Simulation summary

When an orthorhombic strontium orthosilicate(010) slab in Fddd (7.6 Å slab) is calculated with PBEsol, the VBM depth below vacuum is 5.03 eV.

When an ultrathin sheet of rhombohedral tin sesquioxide in R-3 (2-layer stack) is calculated with rVV10, the VBM depth below vacuum is 5.54 eV.

We ran LDA on a sheet of CdSnSCl2 in Cmcm (1 layer) and found that its VBM depth below vacuum is 6.39 eV.

When the (110) surface of Al2PSb in I-42d (4.1 Å film) is calculated with PBEsol, the VBM depth below vacuum is 5.57 eV.

When a tetragonal lead iron tantalate(100) slab in I4/m (8.4 Å slab) is calculated with HSE06 (remark: not the ground state), the VBM depth below vacuum is 6.51 eV.

When a tetragonal Cs4 H1 I1 Te1(100) slab in I4mm (14.1 Å slab) is calculated with PBEsol, the VBM depth below vacuum is 2.76 eV.

We ran PBEsol on the (110) surface of anatase-type ZrO2 in I41/amd (5.7 Å film) and found that its VBM depth below vacuum is 6.70 eV.

When the (100) surface of Cd3SSeTe in Imm2 (4.4 Å film) is calculated with PBEsol, the VBM depth below vacuum is 5.36 eV.

We ran optPBE-vdW on a sheet of Zr2S3Se and found that its VBM depth below vacuum is 6.33 eV.

We ran HSE06 on a tetragonal K2 O4 Os1 Rb1(100) slab in I-4m2 (15.8 Å slab) and found that its VBM depth below vacuum is 4.32 eV.

Experimentally, Ge2 S1 Se1 (alloy, Pnma) has an ionisation energy of 5.6 eV (XPS). When an ultrathin sheet of orthorhombic Ge2 S1 Se1 in Pmc21 (3-layer stack) is calculated with LDA (remark: doubtful), the VBM depth below vacuum is 4.65 eV.

We ran r2SCAN+D3(BJ)-ATM+SOC on a tetragonal niobium oxide arsenate(100) slab in P4/n (16.5 Å slab) and found that its VBM depth below vacuum is 8.03 eV.

When a sheet of CdI2 is calculated with r2SCAN, the VBM depth below vacuum is 6.71 eV.

We ran r2SCAN on a tetragonal Cs3 F1 H2(100) slab in I4/mmm (4.3 Å slab) and found that its VBM depth below vacuum is 3.17 eV.

When a monoclinic Mg1 O4 Sn1 Zn2(010) slab in Cm (6.7 Å slab) is calculated with HSE06, the VBM depth below vacuum is 5.15 eV.

When an orthorhombic Ga2 N1 P1(110) slab in Pmc21 (15.2 Å slab) is calculated with HSE06, the VBM depth below vacuum is 5.68 eV.